Simulation summary

B₂NAs (space group P1) was studied in PBE+D3(BJ) (remark: doubtful: it relaxed to a cell whose proportions differ from the given one's by over 8%), where its volume per atom equals 10.6 A^3/atom.
WSnSe₄ (space group Imma) was studied in r²SCAN, where its volume per atom equals 26.2 A^3/atom.
Nb₃As₃IBr₂ (space group Cm) was studied in MACE-MPA-0 (machine-learned potential), where its volume per atom equals 27.2 A^3/atom.
Within PBE, Y₄P₂SeS₂ (space group P4̄2m) is found to have a volume per atom of 30.2 A^3/atom.
Within PET-OMat-S (machine-learned potential), Sc₆AlInN₈ (space group P2/m) is found to have a volume per atom of 11.3 A^3/atom.
Within r²SCAN, SnSi₄C₅ (space group I4̄m2) is found to have a volume per atom of 11.3 A^3/atom.
Within PBEsol, rock-salt zirconium(IV) carbide (space group Fm3̄m) is found to have a volume per atom of 12.7 A^3/atom. Experimentally, it has a volume of 12.98 Å³/atom (298 K, diffraction).
Within SevenNet-0 (machine-learned potential), TiSiN₂O (space group Cm) is found to have a volume per atom of 13.4 A^3/atom.